1. Ba₂OS (112̄0) (R3̄m, rhombohedral), film 4.1 angstroms in thickness: HSEsol computed Eg 3.14 eV
2. baddeleyite-type NbNO: DFT (PBEsol) computed Eg 1.56 eV [measured: NbNO (P21/c): band gap = 2.1 eV (film)]